Simulation summary

According to PBEsol, Sr2ZnO3 in Pnma ((100)-plane biaxial strain: +1%) has a volume of 14 Å³ per atom.
At the EAM (force field) level, NiAl2 in Fm-3m shows a volume of 15 Å³ per atom.
According to r²SCAN, Ga3Al2P3Sb2 in Imm2 (-1% biaxial strain in the (001) plane) has a volume of 23 Å³ per atom.
At the MACE-MPA-0 (machine-learned potential) level, HfMn3P2 in I4mm shows a volume of 14 Å³ per atom.
At the HSE12s level, ZrCuGaAl in Pmmm shows a volume of 16 Å³ per atom.
According to r²SCAN, TaNb2C in P63/mmc has a volume of 15 Å³ per atom.
At the PBEsol level, Si3C in Imm2 ((001)-plane biaxial strain: -3%) shows a volume of 14 Å³ per atom.
At the MACE-MPA-0 (machine-learned potential) level, Sr4PdPt3As4 in C2 shows a volume of 24 Å³ per atom.
According to PBEsol+D3, KMgSbCl6 in P312 has a volume of 28 Å³ per atom.
At the TM level, ordered Sc0.5Al0.5N in C2/m (uniaxial [100] strain of +1%) shows a volume of 10 Å³ per atom.
At the r²SCAN+rVV10 level, PbMn2I6 in C2/m shows a volume of 37 Å³ per atom.
According to r²SCAN, YLuInO2 in I4mm has a volume of 20 Å³ per atom.
According to r²SCAN, Ti2NbCoIr2Al6 in Amm2 has a volume of 15 Å³ per atom.
At the PBEsol+U level, MgAg5 in F-43m shows a volume of 18 Å³ per atom.
At the HSE06 level, Ge4SSe2Te in Cmmm shows a volume of 23 Å³ per atom.
At the PBEsol level, Ga3Pt2 in P-3m1 shows a volume of 16 Å³ per atom. As measured, Ga3Pt2 (P-3m1) has a volume of 15.95 Å³/atom (diffraction).